DD-r2SCANH with spin-orbit coupling predicts that RbLiZnS2 (space group I-4m2) has a calculated band gap of 4.7 eV.
r2SCAN predicts that ScIn3S6 (space group I41/amd) has a calculated band gap of 1.2 eV.
DD-r2SCANH with spin-orbit coupling gives zinc blende magnesium selenide a calculated band gap of 4.5 eV. Measurements on MgSe (F-43m) find a band gap of 4.05 eV (zinc blende, 300 K).
HSE06 gives barium metasilicate (space group I4_1/a) a calculated band gap of 4.2 eV.
HSE06 predicts that Sc2(CN2)3 (space group R-3c) has a calculated band gap of 4.7 eV.
HSEsol predicts that ordered Mg0.25Cd0.75S (space group P-43m) has a calculated band gap of 2.6 eV.
HSE06 gives Sc2Sn2O7 (space group Pmmn) a calculated band gap of 2.8 eV.
r2SCAN predicts that Ni7PdSn8 (space group P-1) has a calculated band gap of 0.0 eV.
rev-vdW-DF2 predicts that MgGa2SnN4 (space group Pmn2_1) has a calculated band gap of 1.3 eV.
HSE06 gives CuGaTeSe (space group Pmm2) a calculated band gap of 0.4 eV. Experiment gives CuGaTeSe (I-42d) a band gap of 1.5 eV (film, optical transmittance and reflectance).
TASK predicts that wolframite-type scandium tantalate has a calculated band gap of 5.3 eV.
r2SCAN gives Ba9Nb2O(CN2)N8 (space group P-1) a calculated band gap of 2.1 eV.
DD-RSH-CAM with spin-orbit coupling gives ordered Mg0.5Zn0.5S (space group P-4m2) a calculated band gap of 4.7 eV.
G0W0 with spin-orbit coupling predicts that ZnWN2 (space group P6_3/mmc) has a calculated band gap of 0.8 eV.
HSE06 predicts that ordered Ge0.25Si0.75O2 (space group Immm) has a calculated band gap of 6.0 eV.
HSE06 predicts that Zn2GeSe4 (space group I-42m) has a calculated band gap of 2.5 eV.
PBE0 predicts that LuInO3 (space group Ibca) has a calculated band gap of 4.3 eV.
HSE06 gives LiBaSb (space group P6_3/mmc) a calculated band gap of 1.3 eV.
HSE06 predicts that Sb2SiO5 (space group Cmc21) has a calculated band gap of 4.4 eV.
HSE06 predicts that Hf3SiO8 (space group I-42m) has a calculated band gap of 6.3 eV.
r2SCAN predicts that DyPaO4 (space group P4/mmm) (remark: 4f levels left out) has a calculated band gap of 2.8 eV.
HSE06 gives K2ThS3 (space group C2/m) a calculated band gap of 4.0 eV.
r2SCAN gives Hf2Ti3N4 (space group P-3m1) a calculated band gap of 0.0 eV.
HSE06 predicts that orthorhombic strontium cerate has a calculated band gap of 4.3 eV.
r2SCAN gives TlY3O6 (space group R-3) a calculated band gap of 2.7 eV.
HSE06 gives tetragonal double perovskite barium holmium tantalate (remark: 4f levels left out) a calculated band gap of 5.0 eV.
HSE06 gives Ag2SiO3 (space group P212121) a calculated band gap of 2.0 eV.
GW (G0W0 from r2SCAN) predicts that wolframite-type zinc tungstate (start: r²SCAN) has a calculated band gap of 4.7 eV.
r2SCAN gives Sc3AlO6 (space group R-3) a calculated band gap of 5.0 eV.
DD-r2SCANH with spin-orbit coupling gives Cu2MgSiSe3S (space group Cm) a calculated band gap of 2.5 eV.
DD-r2SCANH with spin-orbit coupling gives MgZn2Se3 (space group Imm2) a calculated band gap of 3.3 eV.
HSE06 predicts that ScGaO3 (space group Pna2_1) has a calculated band gap of 5.4 eV.